First-principles data

formula & space group & system & theory & result & lab value \\
\hline
ordered HgTe$_{0.25}$Se$_{0.75}$ & R3m, rhombohedral & (11$\bar{2}$0)-oriented surface & r2SCAN+rVV10 & γ$_{surf}$ 0.27 J m-2 & - \\
Sr2Pt4As3 & I-4m2 & (112) surface & r2SCAN & electron work function 4.03 eV & - \\
CuAu-ordered copper indium disulfide & P$\bar{4}$m2, tetragonal & - & HSE06 & volume 21.5 Å3/atom & CuInS2 (I-42d): volume 21.22 Å³/atom (diffraction) \\
cubic La2O3 & Ia-3 & - & HSE06 & computed direct gap E$_g$^dir 5.12 eV; computed band-gap energy (incl. SOC) 4.93 eV; ρ$_{calc}$ 5.93 g cm⁻³; formation energy ΔE$_{cp}$ relative to the most competing phases -484 meV/atom & density 5.898 g/cm³ (cubic); La2O3 (C-form, Ia-3): optical gap 5.6 eV (film, onset of strong absorption, UV absorption edge) \\
HfTa3Si2 & Fmm2 & - & r2SCAN & ρ$_{calc}$ 13.04 g cm⁻³; formation energy ΔE$_{cp}$ relative to the most competing phases 34 meV/atom; atomization energy per atom 7.22 eV per atom; DOS at the Fermi level 0.54 per eV per atom & - \\
Ba$_{11}$Cd$_8$Bi$_{14}$ & C2/m, monoclinic & - & PBEsol & ρ$_{calc}$ 7.64 g cm⁻³; formation energy ΔE$_{cp}$ relative to the most competing phases -1 meV/atom; DOS at the Fermi level 0.18 per eV per atom & - \\
Fe$_7$Pt$_6$ & R$\bar{3}$m, rhombohedral & (0001)-oriented surface & r2SCAN & γ$_{surf}$ 1.98 J m-2 & - \\
Ni5InAs & P4/mmm & - & r2SCAN & bulk modulus B 175 GPa & - \\
LiSiS$_2$ & P2/m, monoclinic & - & r2SCAN+rVV10 & ρ$_{calc}$ 2.24 g cm⁻³; formation energy ΔE$_{cp}$ relative to the most competing phases 21 meV/atom; atomization energy per atom 4.17 eV per atom & - \\
CdIn$_4$I$_6$ & P4/mnc, tetragonal & - & r2SCAN & net magnetization 0.00 μB per atom & - \\
Al$_2$SeO$_6$ & P4$_2$/mnm, tetragonal & temperature: 300 & r2SCAN & phonon thermal conductivity along the c axis at 300 K from r2SCAN Boltzmann transport calculations 42.42 W/mK & - \\
Sc$_5$Co$_2$In$_4$ & Pbam, orthorhombic & - & r2SCAN, from the optical spectrum & plasma frequency of the conduction electrons 2.69 eV & - \\
KErTe$_2$ & R$\bar{3}$m, rhombohedral & - & r2SCAN+rVV10 with the gap of HSE06, with independent particles & extinction coefficient k of the film at 193 nm 1.80; refractive index n of the film at 193 nm 2.39 & - \\
Li$_2$CdSnS$_4$ & Pmn2$_1$, orthorhombic & - & r2SCAN+rVV10 & volume 22.4 Å3/atom & volume 22.48 Å³/atom (296 K, diffraction) \\
Sn$_3$Se$_4$ & R$\bar{3}$m, rhombohedral & - & r2SCAN & volume 27.3 Å3/atom & - \\
ZnSc6S4 & Cmcm & - & linear response in r2SCAN & λ 0.41 & - \\